According to rigid-ion Morse (force field), ZrSi2O6 (space group C2/c) (remark: without LO-TO splitting) has a highest zone-center phonon of 1032 cm-1. At the DFT-LDA level, an atomically thin sheet of Sb2Se2Te (isotropic in-plane strain of -1.5%) (remark: without LO-TO splitting) shows a highest zone-center phonon of 208 cm-1. According to MACE-MPA-0 (machine-learned potential), the lead titanium tin oxide Pb2TiSnO6 (space group Pmm2, No. 25) (remark: without LO-TO splitting) has a highest zone-center phonon of 681 cm-1. At the Stillinger-Weber (force field) level, ordered Cd0.375Zn0.625S (space group P3m1, No. 156) (remark: without LO-TO splitting) shows a highest zone-center phonon of 456 cm-1. At the PET-OMat-S (machine-learned potential) level, MnP-type nickel monosilicide (+1% (001) biaxial strain) (remark: without LO-TO splitting) shows a highest zone-center phonon of 400 cm-1. As measured, NiSi (Pnma) has a highest zone-centre phonon of 398 cm⁻¹ (film, Raman scattering at room temperature). According to GGA-PBEsol, CaF2-type nickel disilicide (remark: without LO-TO splitting) has a highest zone-center phonon of 330 cm-1. According to PET-OMAD-S (machine-learned potential), SeSn3Te2 (space group P-3m1, No. 164) (+2.4% (0001) biaxial strain) (remark: without LO-TO splitting) has a highest zone-center phonon of 132 cm-1. At the WC level, PbSn intermetallic (space group P63/mmc, No. 194) (remark: without LO-TO splitting) shows a highest zone-center phonon of 106 cm-1. According to PBE+D3(BJ), zinc selenide (ZnSe) (space group Fm-3m, No. 225) (remark: without LO-TO splitting) has a highest zone-center phonon of 86 cm-1. Experimentally, ZnSe (zinc blende, F-43m) has a highest zone-centre phonon of 205 cm⁻¹ (powder, 300 K, Raman scattering). According to GGA-PBEsol, O6Si2Sn (space group C2/c, No. 15) ((100)-plane biaxial strain: +1%, cell clamped out of plane) (remark: without LO-TO splitting) has a highest zone-center phonon of 1077 cm-1. At the r2SCAN+D3(BJ) level, the indium gallium aluminum phosphide InGa2Al3P6 (space group P31m, No. 157) (remark: without LO-TO splitting) shows a highest zone-center phonon of 433 cm-1. At the SevenNet-l3i5 (machine-learned potential) level, rock-salt lanthanum arsenide (space group Fm-3m, No. 225) (+3% (001) biaxial strain) (remark: without LO-TO splitting) shows a highest zone-center phonon of 116 cm-1. According to PET-OMAD-S (machine-learned potential), C2SiTi (space group P63mc, No. 186) (-2% (0001) biaxial strain) (remark: without LO-TO splitting) has a highest zone-center phonon of 811 cm-1. At the GGA-PBEsol level, an atomically thin sheet of germanium (Ge) (remark: without LO-TO splitting) shows a highest zone-center phonon of 338 cm-1. According to MACE-MPA-0 (machine-learned potential), the ruthenium cobalt nickel germanide RuCoNiGe6 (space group P3m1, No. 156) (remark: without LO-TO splitting) has a highest zone-center phonon of 222 cm-1. According to PET-MAD-S 1.6 (machine-learned potential), an atomically thin sheet of GeSSe (constrained to the SnSSe lattice) (remark: without LO-TO splitting) has a highest zone-center phonon of 325 cm-1. According to GGA-PBE, beta-molybdenum disilicide (space group P6222, No. 180) (remark: without LO-TO splitting) has a highest zone-center phonon of 406 cm-1. In the lab, MoSi2 (I4/mmm) shows a highest zone-centre phonon of 440 cm⁻¹ (Raman scattering). At the r2SCAN meta-GGA level, orthorhombic MgSiN2 (space group Pna21) (remark: without LO-TO splitting) shows a highest zone-center phonon of 968 cm-1. Experimentally, it has a highest zone-centre phonon of 1026 cm⁻¹ (wurtzite-derived orthorhombic, powder, Raman). At the SevenNet-l3i5 (machine-learned potential) level, Cd3HgS3Te (space group Cm, No. 8) (remark: without LO-TO splitting) shows a highest zone-center phonon of 252 cm-1. At the DFT-LDA level, B2 cobalt aluminide ((001)-plane biaxial strain: +1%, cell clamped out of plane) (remark: without LO-TO splitting) shows a highest zone-center phonon of 339 cm-1. At the GFN1-xTB (tight binding) level, ordered Sn0.25Si0.75 (space group P-3m1, No. 164) ((10-10)-plane biaxial strain: -1.5%, cell clamped out of plane) (remark: without LO-TO splitting) shows a highest zone-center phonon of 481 cm-1. At the PET-OMAD-S (machine-learned potential) level, TiWO5 (space group I4mm) (remark: without LO-TO splitting) shows a highest zone-center phonon of 1010 cm-1. According to GGA-PBEsol, ordered CdS0.75Se0.25 (space group Pm, No. 6) (remark: without LO-TO splitting) has a highest zone-center phonon of 289 cm-1. At the GGA-PBE level, lithium indium oxide (LiInO2) (space group I41/amd, No. 141) (uniaxial strain ∥ [001]: +2%) (remark: without LO-TO splitting) shows a highest zone-center phonon of 537 cm-1. According to PBE+D3(BJ), ordered HfS1.75Se0.25 (space group P3m1, No. 156) (-2.25% (0001) biaxial strain) (remark: without LO-TO splitting) has a highest zone-center phonon of 338 cm-1. At the DFT-LDA level, the rubidium palladium carbide Rb2PdC2 (space group P-3m1, No. 164) (remark: without LO-TO splitting) shows a highest zone-center phonon of 1859 cm-1. In experiments on Rb2PdC2 (P-3m1), the highest zone-centre phonon is 1842 cm⁻¹ (powder, Raman). According to SevenNet-0 (machine-learned potential), ClCr2F2N (space group Pmmm, No. 47) (remark: without LO-TO splitting) has a highest zone-center phonon of 346 cm-1. According to PET-OMat-S+D3(BJ) (machine-learned potential), GeSnAs2 (space group R3m) (remark: without LO-TO splitting) has a highest zone-center phonon of 246 cm-1. According to MEAM (force field), MnFe2Ni9 intermetallic (space group P-3m1, No. 164) (remark: without LO-TO splitting) has a highest zone-center phonon of 309 cm-1. At the PBE+D3(BJ) level, antimony telluride (Sb2Te3) (space group R-3m, No. 166) (+2% (0001) biaxial strain) (remark: without LO-TO splitting) shows a highest zone-center phonon of 160 cm-1. When unstrained Sb2Te3 (rhombohedral, R-3m) is measured, the highest zone-centre phonon is 165 cm⁻¹ (Raman spectroscopy). At the PET-MAD-S 1.6 (machine-learned potential) level, the hafnium zirconium molybdenum nitride HfZr3Mo2N6 (space group P-3m1, No. 164) (remark: without LO-TO splitting) shows a highest zone-center phonon of 512 cm-1. At the AM05 level, cubic calcium stannate (remark: without LO-TO splitting) shows a highest zone-center phonon of 732 cm-1.